Simulation summary

When AlN in P42/mnm (-1.5% uniaxial strain along [110]) is calculated with r²SCAN, the mean lateral strain ε_lat is 0.296 %.
We ran r²SCAN on Al₃BaMg in No. 119 and found that its ρ × λ parallel to the c axis is 33.01 10⁻¹⁶ Ω m².
When Ba2AlGa3Se8 in Pm is calculated with GGA-PBEsol, the static ε_r is 9.8.
We ran rSCAN on SbSc₂Te in No. 160 and found that its average volume per atom is 25.8 Å3/atom.
We ran PET-OMat-S+D3(BJ) (machine-learned potential) on MgTe in No. 216 (-3.6% uniaxial strain along [001]) and found that its average volume per atom is 32.8 Å3/atom. As measured, unstrained MgTe (P63mc) has a volume of 33.00 Å³/atom (diffraction).
We ran sX-LDA on α-GeSe (+0.5% uniaxial strain along [010]) and found that its theoretical electronic band gap is 1.15 eV. As measured, unstrained GeSe (orthorhombic, Pnma) has a band gap of 1.16 eV.
When NaO in No. 194 is calculated with GGA-PBEsol, the lowest zone-center optical phonon frequency (negative if imaginary) is 96.57 1/cm, the directionally averaged lattice thermal conductivity κ_L at 300 K is 3.275 W m-1 K-1, the lattice contribution to the thermal conductivity normal to the c axis at 300 K is 3.731 W m-1 K-1, the κ_ph ∥ c at 300 K is 2.363 W m-1 K-1 and the average lattice thermal conductivity of the isotopically pure crystal at 300 K is 3.276 W m-1 K-1.
We ran AM05 on Lu₂MgO₆Si in No. 148 and found that its conduction-band effective mass is 0.41 m_e.
When BaMg₅P₄ in No. 164 (+2.25% uniaxial strain along [1-100]) is calculated with r²SCAN, the length of lattice vector a is 4.316 Å, the unit cell dimension c is 14.11 Å, the crystal density is 2.838 g/cm^3, the mean nearest-neighbour distance is 2.673 Å, the shortest P–neighbor distance in the first coordination shell is 2.577 Å and the maximum first-shell bond length around phosphorus is 3.026 Å.
We ran GGA-PBEsol on Sc₂Te₃ in No. 167 and found that its lowest zone-center optical phonon frequency (negative if imaginary) is 55.01 1/cm, its directionally averaged lattice thermal conductivity κ_L at 300 K is 3.207 W m-1 K-1, its lattice contribution to the thermal conductivity normal to the c axis at 300 K is 2.520 W m-1 K-1, its κ_ph ∥ c at 300 K is 4.580 W m-1 K-1 and its average lattice thermal conductivity of the isotopically pure crystal at 300 K is 3.251 W m-1 K-1.
We ran PET-OMat-S (machine-learned potential) on layered antiperovskite Li7O2Br3 in I4/mmm (remark: without LO-TO splitting) and found that its highest-frequency Γ mode without LO–TO splitting is 569 1/cm.
We ran PET-OMat-S (machine-learned potential) on Al₂Ir₆Zn₃Zr in No. 71 (+1.5% biaxial strain in the (100) plane, other dimensions held) and found that its energy difference ΔE with respect to the unstrained lattice is 9.432 meV per atom and its direction-averaged in-plane stress σ_ip (positive for tension) is 6.651 GPa.